Computed values

TiTaC in Imma, +2.25% (001) biaxial strain / PBEsol / a-axis lattice constant 6.275 Å / unit-cell parameter b 6.316 Å / cell length c 8.023 Å / D_calc 10.06 g/cm³ / nearest-neighbor distance averaged over all atoms 2.099 Å / shortest center-to-vertex distance in the Ti coordination polyhedron 2.096 Å
Zn3SeTe2 in C222 / r²SCAN / a-axis lattice constant 4.249 Å / unit-cell parameter b 7.174 Å / cell length c 9.495 Å / D_calc 6.084 g/cm³ / nearest-neighbor distance averaged over all atoms 2.603 Å
Al2Cu in I4/mmm / PBEsol / a-axis lattice constant 2.762 Å / cell length c 11.22 Å / D_calc 4.556 g/cm³ / nearest-neighbor distance averaged over all atoms 2.607 Å / shortest center-to-vertex distance in the Al coordination polyhedron 2.607 Å / maximum first-shell bond length around aluminum 2.912 Å; vs observed: a = 4.04, c = 5.8 Å (θ'); Al2Cu (θ, I4/mcm): density = 4.36 g/cm³
ordered NiGe0.25Si0.75 in R3 / PBE / a-axis lattice constant 6.438 Å / cell length c 8.018 Å / D_calc 6.779 g/cm³ / nearest-neighbor distance averaged over all atoms 2.388 Å / shortest center-to-vertex distance in the Ge coordination polyhedron 2.454 Å / maximum first-shell bond length around germanium 2.500 Å
CdI2-type rhodium ditelluride, -2.4% (0001) biaxial strain / PBEsol / a-axis lattice constant 3.814 Å / cell length c 5.449 Å / D_calc 8.664 g/cm³ / nearest-neighbor distance averaged over all atoms 2.620 Å / shortest center-to-vertex distance in the Rh coordination polyhedron 2.620 Å / maximum first-shell bond length around rhodium 2.620 Å; vs observed: unstrained RhTe2 (CdI2 type, P-3m1): a = 3.92, c = 5.41 Å (high-temperature form, quenched from 1200 C, X-ray diffraction); unstrained RhTe2 (P-3m1): density = 8.26 g/cm³ (X-ray density)
α-potassium acid fluoride in I4/mcm / PBE / a-axis lattice constant 5.742 Å / cell length c 6.907 Å / D_calc 2.278 g/cm³ / nearest-neighbor distance averaged over all atoms 1.566 Å / shortest center-to-vertex distance in the H coordination polyhedron 1.152 Å / maximum first-shell bond length around hydrogen 1.152 Å; vs observed: a = 5.67, c = 6.81 Å (tetragonal), density = 2.37 g/cm³ (α, relative density)
Ta2VN3 in P-6 / PBEsol / a-axis lattice constant 5.087 Å / cell length c 2.824 Å / D_calc 11.94 g/cm³ / nearest-neighbor distance averaged over all atoms 2.046 Å
zircon-type dysprosium orthovanadate / PBE+U / a-axis lattice constant 7.208 Å / cell length c 6.352 Å; vs observed: a = 7.143, c = 6.313 Å (zircon)
In2BAs3 in P3m1 / PBE / a-axis lattice constant 4.068 Å / cell length c 10.17 Å / D_calc 5.299 g/cm³ / nearest-neighbor distance averaged over all atoms 2.389 Å / shortest center-to-vertex distance in the In coordination polyhedron 2.594 Å / maximum first-shell bond length around indium 2.665 Å
purple plague (AuAl2) in Fm-3m, at 3 GPa / PBEsol / a-axis lattice constant 5.952 Å / D_calc 7.904 g/cm³ / nearest-neighbor distance averaged over all atoms 2.577 Å / shortest center-to-vertex distance in the Au coordination polyhedron 2.577 Å / maximum first-shell bond length around gold 2.577 Å / change in cell volume -2.441 %; vs observed: AuAl2 (C1, Fm-3m) at ambient pressure: density = 7.5 g/cm³; AuAl2 (fluorite, Fm-3m) at ambient pressure: a = 6 Å (298 K)
Ba2Bi in I4/mmm, +2% biaxial strain in the (001) plane / PBE / a-axis lattice constant 5.480 Å / cell length c 19.14 Å / D_calc 5.588 g/cm³ / nearest-neighbor distance averaged over all atoms 3.633 Å / shortest center-to-vertex distance in the Ba coordination polyhedron 3.574 Å / maximum first-shell bond length around barium 4.721 Å
ZnSnO2 in Imma, under 4 GPa pressure / r²SCAN / a-axis lattice constant 5.395 Å / unit-cell parameter b 5.499 Å / cell length c 8.256 Å / D_calc 5.860 g/cm³ / nearest-neighbor distance averaged over all atoms 2.045 Å / shortest center-to-vertex distance in the Sn coordination polyhedron 2.190 Å
CoPdF4 in Cmmm, +1% biaxial strain in the (001) plane / PBE / a-axis lattice constant 7.052 Å / unit-cell parameter b 7.101 Å / cell length c 3.185 Å / D_calc 5.026 g/cm³ / nearest-neighbor distance averaged over all atoms 2.043 Å / shortest center-to-vertex distance in the F coordination polyhedron 1.973 Å
CsRb3Co2O5 in C2/c / PBE+U / a-axis lattice constant 7.192 Å / unit-cell parameter b 17.85 Å / cell length c 7.417 Å / cell angle beta (conventional cell) 105.1 °
LaAgO2 in R-3m / PBE / a-axis lattice constant 3.844 Å / cell length c 18.54 Å / D_calc 5.854 g/cm³ / nearest-neighbor distance averaged over all atoms 2.152 Å
Ge2Ti2Te5 in P-3m1 / rev-vdW-DF2 / a-axis lattice constant 3.804 Å / cell length c 18.58 Å / D_calc 6.269 g/cm³ / nearest-neighbor distance averaged over all atoms 2.821 Å / shortest center-to-vertex distance in the Ge coordination polyhedron 2.913 Å / maximum first-shell bond length around germanium 2.913 Å
TaNbN in P4/nmm / r²SCAN / a-axis lattice constant 3.137 Å / cell length c 7.998 Å / D_calc 12.15 g/cm³ / nearest-neighbor distance averaged over all atoms 2.240 Å
Cs3CuO in P63/mmc, -1% uniaxial strain along [1-100] / PBEsol / a-axis lattice constant 7.728 Å / cell length c 6.989 Å / D_calc 4.369 g/cm³ / nearest-neighbor distance averaged over all atoms 2.981 Å / shortest center-to-vertex distance in the Cu coordination polyhedron 3.865 Å / maximum first-shell bond length around copper 4.207 Å
lithium calcium aluminium fluoride (LiCAF), -0.75% (0001) biaxial strain / PBEsol / a-axis lattice constant 4.966 Å / cell length c 9.705 Å / D_calc 3.012 g/cm³ / nearest-neighbor distance averaged over all atoms 1.885 Å / shortest center-to-vertex distance in the Li coordination polyhedron 1.990 Å / maximum first-shell bond length around lithium 1.990 Å; vs observed: unstrained LiCaAlF6 (P-31c): a = 5, c = 9.65 Å (single crystal); unstrained LiCaAlF6 (trigonal, P-31c): density = 2.99 g/cm³ (300 K)
AlInAs2 in P3m1 / PBEsol / a-axis lattice constant 4.026 Å / cell length c 20.14 Å / D_calc 5.140 g/cm³ / nearest-neighbor distance averaged over all atoms 2.531 Å
RbKSn2O3 in R-3m / PBEsol / a-axis lattice constant 6.095 Å / cell length c 14.37 Å / D_calc 4.419 g/cm³ / nearest-neighbor distance averaged over all atoms 2.327 Å / shortest center-to-vertex distance in the O coordination polyhedron 2.054 Å / maximum first-shell bond length around oxygen 2.054 Å
InGaO3 in R3c / PBE / a-axis lattice constant 5.318 Å / cell length c 14.01 Å / D_calc 6.754 g/cm³ / nearest-neighbor distance averaged over all atoms 1.997 Å
GeSi2O6 in C2, +1% (001) biaxial strain / PBE / a-axis lattice constant 8.895 Å / unit-cell parameter b 5.055 Å / cell length c 5.554 Å / D_calc 2.990 g/cm³ / nearest-neighbor distance averaged over all atoms 1.645 Å / shortest center-to-vertex distance in the Ge coordination polyhedron 1.753 Å
TiPtSi2 in Pmma / r²SCAN / a-axis lattice constant 7.210 Å / unit-cell parameter b 3.490 Å / cell length c 4.718 Å / D_calc 8.366 g/cm³ / nearest-neighbor distance averaged over all atoms 2.526 Å
ordered AlP0.5As0.5 in R3m, +1% (0001) biaxial strain / PBEsol / a-axis lattice constant 3.981 Å / cell length c 19.21 Å / D_calc 3.020 g/cm³ / nearest-neighbor distance averaged over all atoms 2.401 Å / shortest center-to-vertex distance in the P coordination polyhedron 2.372 Å / maximum first-shell bond length around phosphorus 2.412 Å
Mn4Pt2C in Fd-3m / PBE / a-axis lattice constant 11.40 Å
SrNi2Ge2 in I4/mmm, under 9 GPa pressure / PBE / a-axis lattice constant 4.079 Å / cell length c 9.932 Å / D_calc 7.040 g/cm³ / nearest-neighbor distance averaged over all atoms 2.509 Å / shortest center-to-vertex distance in the Sr coordination polyhedron 3.177 Å / maximum first-shell bond length around strontium 4.079 Å; vs observed: SrNi2Ge2 (I4/mmm) at ambient pressure: a = 4.17, c = 10.25 Å
GaAlNP in P3m1, +2% uniaxial strain along [0001] / PBEsol / a-axis lattice constant 3.443 Å / cell length c 5.924 Å / D_calc 3.867 g/cm³ / nearest-neighbor distance averaged over all atoms 2.069 Å / shortest center-to-vertex distance in the Al coordination polyhedron 2.043 Å / maximum first-shell bond length around aluminum 2.043 Å
Zr2Ni in I4/mcm, under 4 GPa pressure / PBEsol / a-axis lattice constant 6.368 Å / cell length c 5.085 Å / D_calc 7.768 g/cm³ / nearest-neighbor distance averaged over all atoms 2.649 Å / shortest center-to-vertex distance in the Zr coordination polyhedron 2.703 Å / maximum first-shell bond length around zirconium 3.373 Å; vs observed: Zr2Ni (CuAl2 (C16) type, I4/mcm) at ambient pressure: a = 6.483, c = 5.267 Å (298 K); Zr2Ni (I4/mcm) at ambient pressure: density = 7.234 g/cm³ (single crystal, 293 K)
NiCuSe2S2 in P2/m, +0.5% uniaxial deformation along [001] / PBEsol / a-axis lattice constant 4.782 Å / unit-cell parameter b 3.634 Å / cell length c 5.777 Å / D_calc 5.695 g/cm³ / nearest-neighbor distance averaged over all atoms 2.292 Å / shortest center-to-vertex distance in the S coordination polyhedron 2.106 Å
Rb2GeSe3 in C2/m, -0.8% uniaxial deformation along [001] / PBEsol / a-axis lattice constant 13.85 Å / unit-cell parameter b 7.075 Å / cell length c 9.906 Å / D_calc 3.968 g/cm³ / nearest-neighbor distance averaged over all atoms 2.692 Å / shortest center-to-vertex distance in the Se coordination polyhedron 2.309 Å; vs observed: Rb2GeSe3 (C2/m): a = 13.885, b = 7.133, c = 9.984 Å (X-ray diffraction, on the paper's own axes)
GeSi3C3Sn in P3m1, +2.4% (11-20) biaxial strain / PBE / a-axis lattice constant 3.430 Å / cell length c 11.86 Å / D_calc 4.363 g/cm³ / nearest-neighbor distance averaged over all atoms 2.020 Å / shortest center-to-vertex distance in the Sn coordination polyhedron 2.142 Å / maximum first-shell bond length around tin 2.301 Å